First-principles data

La2CdPtO6 (lanthanum cadmium platinum oxide) (space group R-3, No. 148) (uniaxial strain ε = +2.4% along [1-100]) was studied in DFT-HSE06, where its theoretical direct gap Eg,dir equals 3.394 eV, its energy relative to the unstrained structure equals 3.035 meV/atom and its stress along the uniaxial loading direction (positive for tension) equals 3.055 GPa.
Within DFT-r2SCAN, AsB2P (space group P-4m2, No. 115) is found to have a theoretical direct gap Eg,dir of 1.021 eV.
CuFPbSe (space group P4/nmm, No. 129) was studied in WC, where its theoretical direct gap Eg,dir equals 1.120 eV.
spinel MgS4Sc2 (uniaxial strain ε = +3% along [001]) was studied in GLLB-SC, where its theoretical direct gap Eg,dir equals 3.279 eV. Experimentally, unstrained MgS4Sc2 (Fd-3m) has a band gap of 3.0 eV (powder, 300 K, optical).
S (space group C2/c, No. 15) (shear strain of +1.5% between the [010] and [001] directions) was studied in r2SCAN+D3(BJ), where its theoretical direct gap Eg,dir equals 1.905 eV.
Within DFT-HSE06, LuScGe2O7 (space group C2) is found to have a theoretical direct gap Eg,dir of 5.896 eV and an orientationally averaged effective hole mass (harmonic average) of 2.058 m0.
Within DFT-r2SCAN, CdHg2ZnTe4 (cadmium mercury zinc telluride) (space group R3m, No. 160) (at the lattice parameters of MgHg2ZnTe4) is found to have a theoretical direct gap Eg,dir of 0.277 eV.
PdPtSe2O6 (space group P-1) (-3% uniaxial strain along [001]) was studied in B1WC, where its theoretical direct gap Eg,dir equals 2.589 eV.
Within evGW0@r2SCAN, STeZn2 (space group I-42d, No. 122) is found to have a theoretical direct gap Eg,dir of 2.885 eV.
Within HSE06+D3, Ga3Se2S (space group P3m1) is found to have a theoretical direct gap Eg,dir of 2.001 eV.
Within PBEsol+D3, GaS (gallium sulfide) (space group R-3m, No. 166) (at p = 2 GPa) is found to have a theoretical direct gap Eg,dir of 1.553 eV. Experiment gives GaS (3-layer polytype, R-3m) a band gap of 2.55 eV (film, room-temperature photoluminescence).
Mg2PbSnS4 (magnesium lead tin sulfide) (space group P2/m, No. 10) was studied in TASK, where its theoretical direct gap Eg,dir equals 2.122 eV.
Within DFT-HSE06, Br4Cs2F2Pb (space group C2/m, No. 12) (at the lattice parameters of Cs2SnF2Br4) is found to have a theoretical direct gap Eg,dir of 2.394 eV.
Within TPSSh, 2H-BaNiO3 (+2% biaxial (11-20) strain at constant perpendicular cell length) is found to have a theoretical direct gap Eg,dir of 2.654 eV.
Within DFT-r2SCAN, CuLu3Se7Si (space group P63, No. 173) (at the lattice parameters of La3CuSiSe7) is found to have a theoretical direct gap Eg,dir of 2.172 eV.
Within DFT-HSE06, Be2GeSb4Si (space group I-4, No. 82) is found to have a theoretical direct gap Eg,dir of 1.127 eV.
Within DFT-HSE06, BaAl2SnO6 (barium aluminum tin oxide) (space group R-3, No. 148) (at the lattice parameters of BaAl2PbO6) is found to have a theoretical direct gap Eg,dir of 5.375 eV and an orientationally averaged effective hole mass (harmonic average) of 1.737 m0.
AlB2O6Y (space group R-3, No. 148) was studied in DFT-r2SCAN, where its theoretical direct gap Eg,dir equals 6.238 eV.
Within DFT-r2SCAN, Ba3O5Si (space group I4/mcm, No. 140) is found to have a theoretical direct gap Eg,dir of 4.023 eV.
Within HISS, a 2D form of MoS3SeW (in-plane uniaxial ε = +2%, ⊥ shortest lattice translation) is found to have a theoretical direct gap Eg,dir of 2.116 eV, an energy relative to the unstrained structure of 5.231 meV/atom and a 2D uniaxial stress σ (positive in tension) of 2.830 N/m.
Within DFT-r2SCAN, HRbSeZn (space group R-3m, No. 166) is found to have a theoretical direct gap Eg,dir of 2.387 eV.
C6H8Cl2N2Pd (space group P2/c, No. 13) was studied in HSE12s+SOC, where its theoretical direct gap Eg,dir equals 3.583 eV and its orientationally averaged effective hole mass (harmonic average) equals 1.153 m0.
Within DFT-PBEsol, BaSrAu2S2H2 (space group P4mm) (on the lattice of BaSrAu2S2F2) is found to have a theoretical direct gap Eg,dir of 0.465 eV.
Within DFT-HSE06, Ca2S3Se3Sn4 (space group P2/m, No. 10) is found to have a theoretical direct gap Eg,dir of 0.775 eV and an orientationally averaged effective hole mass (harmonic average) of 0.196 m0.
Within DFT-HSE06, NaAgI6 (space group P-1) (+1.5% biaxial strain in the (001) plane) is found to have a theoretical direct gap Eg,dir of 0.892 eV, an energy relative to the unstrained structure of 0.716 meV/atom and a half-trace of the in-plane stress tensor (compression negative) of 0.162 GPa.
Within DFT-PBEsol, CaOF (space group C2/m) is found to have a theoretical direct gap Eg,dir of 4.026 eV.
Within GW (G0W0@r2SCAN), Mg3BeZn2S6 (magnesium beryllium zinc sulfide) (space group Cm, No. 8) is found to have a theoretical direct gap Eg,dir of 4.821 eV.
Within DFT-HSE06, InYAl2N4 (indium yttrium aluminum nitride) (space group P3m1, No. 156) ((0001) in-plane biaxial strain of +1.5%) is found to have a theoretical direct gap Eg,dir of 2.421 eV.
stannite-type CuInMn2Se4 (uniaxial strain ε = +1% along [110]) was studied in TASK, where its theoretical direct gap Eg,dir equals 1.635 eV.
PbCdF4 (lead cadmium fluoride) (space group P4/mmm, No. 123) (at p = 15 GPa) was studied in mBEEF, where its theoretical direct gap Eg,dir equals 4.535 eV.
Al2As7Ga5InSb (space group Pm, No. 6) (uniaxial strain ε = -0.5% along [001]) was studied in HSEsol, where its theoretical direct gap Eg,dir equals 0.375 eV.
Within DFT-r2SCAN, GeN4SiZr (space group Imma, No. 74) ((001) in-plane biaxial strain of +1%) is found to have a theoretical direct gap Eg,dir of 0.932 eV.